DFT results

Zr3SiO8 (Amm2) / GGA-PBEsol / average volume per atom: 10.7 Å^3/atom
Nb2CSi (Pmmn, orthorhombic) / r²SCAN / average volume per atom: 14.2 Å^3/atom
CaNiGeH (P4/nmm, tetragonal), (100) biaxial strain, ε = -1% / GGA-PBEsol / average volume per atom: 14.5 Å^3/atom [measured: unstrained CaNiGeH (P4/nmm): volume = 15.56 Å³/atom (diffraction)]
TiZrO4 (P-4m2) / GGA-PBEsol / average volume per atom: 10.4 Å^3/atom
CsPbI3 (Pm-3m), at 2 GPa / LDA / average volume per atom: 42.5 Å^3/atom [measured: CsPbI3 (Pnma) at ambient pressure: volume = 44.51 Å³/atom (295 K, diffraction)]
AuHF2 (P4/mmm, tetragonal) / GGA-PBE / average volume per atom: 15.7 Å^3/atom
Ge5Si (Imm2, orthorhombic) / SevenNet-0 (machine-learned potential) / average volume per atom: 23.0 Å^3/atom
cubic BaTiO3 (Pm-3m), +1.5% biaxial strain in the (110) plane / rigid-ion Morse (force field) / average volume per atom: 13.1 Å^3/atom [measured: unstrained BaTiO3 (Pm-3m): volume = 13.61 Å³/atom (diffraction)]